DFT results

A 2D sheet of Bi₂MnTe₄ (bilayer, 180° twist, Te on top of Te) was studied in PBE, where its maximum local spin moment equals 4.277 μ_B.

A 2D sheet of CoBr₂ (cobalt(II) bromide) (parallel bilayer, Br-on-Br stacking) was studied in LDA (VWN), where its maximum local spin moment equals 2.406 μ_B.

2H-barium manganite in No. 194 was studied in TASK (remark: not the ground state), where its maximum local spin moment equals 3.056 μ_B. Measurements on it find an ordered moment of 1.31 μB (for Mn, 1.7 K, neutron powder diffraction).

A 2D sheet of VTe₂ (vanadium ditelluride) (parallel bilayer, Te-on-Te stacking) was studied in WC, where its maximum local spin moment equals 0.983 μ_B.